Computed values

rhombohedral Sb3AsSe3 [R3m], +2.4% uniaxial strain along [1-100] by PBE+D3(BJ) -> volume per atom 29.1 Å3/atom
cubic Ga4PN3 [P-43m] by DFT (PBEsol) -> volume per atom 13.3 Å3/atom
trigonal VNbN2 [P3m1] by PET-OMat-S (machine-learned potential) -> volume per atom 12.2 Å3/atom
MgCoO2 [R-3m] by SevenNet-l3i5 (machine-learned potential) -> volume per atom 9.7 Å3/atom
trigonal InScN2 [P-3m1] by PET-MAD-S 1.6 (machine-learned potential) -> volume per atom 11.9 Å3/atom
monoclinic Sn4S3Se [C2/m] by SevenNet-l3i5 (machine-learned potential) -> volume per atom 25.6 Å3/atom
TiNiSi2 [P4/mmm], +1.5% biaxial strain in the (001) plane by PET-OMat-S (machine-learned potential) -> volume per atom 13.0 Å3/atom
monoclinic NbKO3 [C2/m] by MACE-MPA-0 (machine-learned potential) -> volume per atom 16.6 Å3/atom; vs lab value: NbKO3 (P4mm): volume = 12.98 Å³/atom (diffraction)
trigonal Sn3Ag2Au3Pt4 [P-3m1] by PET-OMAD-S (machine-learned potential) -> volume per atom 17.3 Å3/atom
orthorhombic CaF2 [Pmc2_1] by PBE+D4 -> volume per atom 14.7 Å3/atom; vs lab value: CaF2 (Fm-3m): volume = 13.58 Å³/atom (diffraction)
w-BN, +1.6% biaxial strain in the (10-10) plane by PET-OMat-S (machine-learned potential) -> volume per atom 6.1 Å3/atom; vs lab value: unstrained BN (F-43m): volume = 5.91 Å³/atom (diffraction)
cubic NbHf3O8 [Pm-3m], -3% biaxial strain in the (001) plane by DFT (PBEsol) -> volume per atom 10.0 Å3/atom
orthorhombic MoWO6 [Amm2], at 1.5 GPa by vdW-DF2 -> volume per atom 14.8 Å3/atom
tetragonal SnTiHfSiO8 [I-4m2] by SevenNet-0 (machine-learned potential) -> volume per atom 11.6 Å3/atom
cubic AlScY2O6 [Fm-3m] by PET-OMat-S (machine-learned potential) -> volume per atom 11.5 Å3/atom
Ga-I, at 8 GPa by PET-OMat-S (machine-learned potential) -> volume per atom 18.0 Å3/atom; vs lab value: Ga (Cmce) at ambient pressure: volume = 19.47 Å³/atom (diffraction)
monoclinic Ni2Co5Fe7 [P2/m], -1% biaxial strain in the (001) plane by EAM (force field) -> volume per atom 11.3 Å3/atom
orthorhombic SnTiBa2O6 [Pmm2] by DFT (PBEsol) -> volume per atom 13.7 Å3/atom
CoRhAl [P3m1] by MACE-MPA-0 (machine-learned potential) -> volume per atom 13.1 Å3/atom
monoclinic Mo3HfN4 [P2/m] by r2SCAN meta-GGA -> volume per atom 10.4 Å3/atom
orthorhombic Al2Cu5Ag [Amm2] by DFT (PBE) -> volume per atom 13.4 Å3/atom
KSbP2O8 [R-3] by DFT (PBE) -> volume per atom 14.8 Å3/atom
rhombohedral Sb2SeTe2 [R3m], -1% uniaxial strain along [11-20] by vdW-DF-cx -> volume per atom 30.8 Å3/atom; vs lab value: unstrained Sb2SeTe2 (R-3m): volume = 30.32 Å³/atom (302 K, diffraction)
tetragonal Zn4CdTe5 [I-4m2] by DFT-LDA -> volume per atom 28.2 Å3/atom